Calculated properties

* hexagonal K1 Li1 Rb1 Sb1 (P$\bar{6}$m2, hexagonal): PBEsol volume per atom 35.2 Å3/atom
* monoclinic Mo1 S4 Te2 W2 (Cm, monoclinic), uniaxial strain ∥ [010]: +2%, transverse dimensions constant: r²SCAN+D3(BJ) (remark: doubtful) electron effective mass 0.70 m_0
* tetragonal Ca2 O6 Sb1 Sc1 (P4/mmm, tetragonal): r2SCAN (remark: doubtful: two programs disagree under PBEsol) harmonic mean of the directional hole effective masses 1.376 m_0
* α-NbO$_{2}$: PBEsol softest optical mode frequency at q = 0 (negative if unstable) 66.48 cm⁻¹
* tetragonal Mg1 O3 Zn2 (I$\bar{4}$m2, tetragonal): LDA computed E$_{gap}$ 1.42 eV; vs observed: Mg1 O3 Zn2 (alloy, P63mc): band gap 3.99 eV (film, optical transmission)
* tetragonal As3 Ca7 O2 (I4/mmm, tetragonal): MACE-MPA-0 (machine-learned potential) modulus of rigidity (Hill average) 34.77 GPa, Hill-averaged Young's modulus 83.76 GPa, C$_{11}$ 105.4 GPa, C$_{12}$ 18.87 GPa, C$_{13}$ 23.69 GPa, C$_{33}$ 83.62 GPa
* tetragonal Mo1 Ta6 (I4/mmm, tetragonal), at 3 gigapascals: PBEsol+DMFT highest long-lived on-site d-electron moment in the paramagnetic (PM) phase 0.097 Bohr magnetons, max. d-shell μ$_{inst}$ 1.722 Bohr magnetons, quasiparticle mass enhancement 1.015
* tetragonal Ni3 Sn1 (I4/mmm, tetragonal): PET-OMat-S (machine-learned potential) modulus of rigidity (Hill average) 60.93 GPa, Hill-averaged Young's modulus 162.2 GPa, C$_{11}$ 217.4 GPa, C$_{12}$ 127.0 GPa, C$_{13}$ 136.3 GPa, C$_{33}$ 207.4 GPa
* BaSrScBiO6 (R3): r2SCAN volume per atom 14.4 Å3/atom
* orthorhombic In1 Pd4 (Imma, orthorhombic), with the lattice vectors of Au$_{4}$In: r2SCAN density of electronic states g(E) within roughly 0.2 eV on either side of the Fermi level 0.875 states/eV per atom
* Cu4ZnCdO8 (F-43m): LDA net magnetization 0.00 μ_B/atom
* Pd3TeSe5 (R3): r²SCAN-L enthalpy of formation -0.29 eV per atom
* rhombohedral Mg2 Pb1 Se4 Sn1 (R3m, rhombohedral): GW (G0W0 from r²SCAN) computed lowest direct band-gap energy E$_{dir}$ 1.087 eV
* orthorhombic Pt3 Rb2 S4 (Fmmm, orthorhombic): PBEsol ε$_{s}$ 10.5
* tetragonal As4 Ca1 Li2 Zr1 (P4mm, tetragonal): r2SCAN volume per atom 19.1 Å3/atom
* tetragonal Cr2 Li3 Mg1 Pd18 (I4mm, tetragonal): SevenNet-0 (machine-learned potential) (remark: not the ground state) volume per atom 14.9 Å3/atom